Relaxed structures from a DFT study of GaN (P63mc) with Bi on 1.39% of the N sites (6.1×10²⁰ cm⁻³); periodic array of neutral dopants, at the undoped r2SCAN lattice

They can include metastable forms, forms that only their symmetry keeps from distorting, and reference structures, such as a clean host or a free molecule. Many lattices were held, and may come from another functional.

A doped cell (1 Bi, 72 Ga and 71 N atoms), relaxed in r2SCAN on the undoped crystal's lattice:
144
Lattice="0 11.0292 0 -9.5516 5.5146 0 0 0 15.5533" pbc="T T T"
Bi 0 1.838 1.872
N -3.184 7.353 1.931
N -6.368 12.867 1.931
N -4.744 4.577 1.957
N -1.642 4.719 1.955
N -6.236 7.334 1.955
N 0 7.39 1.957
N -1.674 10.005 1.955
N -4.808 10.092 1.957
N -7.91 10.234 1.955
N -3.316 12.849 1.955
N -7.878 15.52 1.955
Ga -3.152 3.658 2.598
Ga -4.691 6.402 2.599
Ga -1.607 6.524 2.599
Ga -3.254 9.133 2.599
Ga -6.4 9.173 2.598
Ga 0 9.228 2.598
Ga -4.861 11.916 2.599
Ga -7.945 12.038 2.599
Ga -6.297 14.648 2.599
Ga 0 4.079 2.754
Ga -7.611 6.232 2.754
Ga -1.941 11.747 2.754
N -3.174 3.671 4.56
N -4.759 6.427 4.557
N -1.594 6.452 4.557
N -6.378 9.185 4.56
N -3.199 9.18 4.557
N 0 9.203 4.56
N -4.793 11.941 4.557
N -7.957 11.967 4.557
N -6.353 14.694 4.557
N 0 3.757 4.665
N -7.89 6.393 4.665
N -1.662 11.908 4.665
Ga 0 1.838 5.136
Ga -4.77 4.592 5.192
Ga -1.619 4.625 5.24
Ga -6.328 7.362 5.24
Ga -3.184 7.353 5.209
Ga 0 7.36 5.192
Ga -7.932 10.14 5.24
Ga -4.782 10.107 5.192
Ga -1.604 10.071 5.24
Ga -6.368 12.867 5.209
Ga -3.223 12.876 5.24
Ga -7.947 15.586 5.24
N 0 1.838 7.115
N -4.779 4.597 7.141
N 0 7.35 7.141
N -4.773 10.112 7.141
N -1.606 4.606 7.177
N -6.351 7.36 7.177
N -3.184 7.353 7.152
N -7.945 10.121 7.177
N -1.594 10.092 7.177
N -6.368 12.867 7.152
N -3.2 12.874 7.177
N -7.957 15.607 7.177
Ga -1.59 0.92 7.766
Ga -6.357 3.672 7.793
Ga -3.196 3.683 7.794
Ga 0 3.674 7.766
Ga -7.962 6.435 7.766
Ga -4.766 6.426 7.793
Ga -1.59 6.446 7.793
Ga -6.356 9.198 7.794
Ga -3.195 9.186 7.793
Ga 0 9.177 7.794
Ga -4.785 11.941 7.793
Ga -7.961 11.96 7.793
N -6.356 3.671 9.735
N -3.193 3.682 9.73
N 0 3.68 9.725
N -7.957 6.432 9.725
N -4.765 6.426 9.735
N -1.59 6.447 9.735
N -6.359 9.196 9.73
N -3.196 9.186 9.735
N 0 9.181 9.73
N -4.786 11.94 9.735
N -1.595 11.947 9.725
N -7.961 11.961 9.735
Ga -1.604 4.605 10.342
Ga -6.354 7.358 10.342
Ga -7.948 10.119 10.342
Ga -1.594 10.095 10.342
Ga -3.198 12.873 10.342
Ga -7.957 15.61 10.342
Ga 0 1.838 10.351
Ga -4.775 4.595 10.383
Ga -3.184 7.353 10.379
Ga 0 7.353 10.383
Ga -4.776 10.11 10.383
Ga -6.368 12.867 10.379
N 0 1.838 12.32
N -4.775 4.595 12.328
N -1.62 4.616 12.281
N -6.336 7.366 12.281
N -3.184 7.353 12.323
N 0 7.354 12.328
N -7.932 10.131 12.281
N -4.777 10.11 12.328
N -1.596 10.076 12.281
N -6.368 12.867 12.323
N -3.215 12.881 12.281
N -7.956 15.591 12.281
Ga 0 3.744 12.846
Ga -7.901 6.4 12.846
Ga -1.651 11.914 12.846
Ga -3.18 3.674 12.958
Ga -4.769 6.431 12.96
Ga -1.593 6.441 12.96
Ga -6.372 9.189 12.958
Ga -3.189 9.186 12.96
Ga 0 9.196 12.958
Ga -4.782 11.946 12.96
Ga -7.958 11.955 12.96
Ga -6.362 14.701 12.96
N 0 3.766 14.766
N -7.882 6.389 14.766
N -1.669 11.904 14.766
N -6.354 3.673 14.907
N -3.165 3.665 14.917
N -4.766 6.424 14.907
N -1.588 6.447 14.907
N -6.387 9.18 14.917
N -3.197 9.188 14.907
N 0 9.213 14.917
N -4.785 11.938 14.907
N -7.964 11.962 14.907
Ga 0 1.838 15.008
Ga -7.943 4.605 15.546
Ga -1.575 4.605 15.546
Ga -6.367 7.334 15.546
Ga -3.184 7.353 15.539
Ga -7.976 10.12 15.546
Ga -1.609 10.119 15.546
Ga -3.184 12.848 15.546
Ga -6.368 12.867 15.539
Ga -4.76 4.587 15.551
Ga 0 7.371 15.551
Ga -4.791 10.101 15.551
